Calculated properties

LaRuC2 [Cmcm] was studied in DFT (r2SCAN), where its lattice constant a equals 4.366 Å, its length of lattice vector b equals 9.842 Å, its c-axis lattice parameter equals 5.337 Å, its volumetric mass density equals 7.646 g cm⁻³, its average nearest-neighbour interatomic distance equals 1.884 Å and its shortest Ru nearest-neighbor distance equals 2.153 Å.

YCo2Zn [Pmma] was studied in DFT-PBEsol, where its DOS within ~0.2 eV of E_F equals 1.221 states/eV per atom, its spin polarization near the Fermi level equals -47.20 % and its maximum site-projected spin moment equals 1.294 μB.

Within PBEsol+SOC, cubic perovskite SrFeO3 [Pm-3m] (spin-parallel state) is found to have a total magnetic moment per atom of 0.7 Bohr magnetons per atom. When SrFeO3 (Pm-3m) is measured, the saturation moment per atom is 0.7 μB (in a saturating field, 4 K, pulsed-field magnetization along [111]).

Within DD-RSH-CAM, Na2H16SO12 [P-1] (+2.25% biaxial strain in the (001) plane) is found to have a theoretical direct gap E_g,dir of 10.60 eV.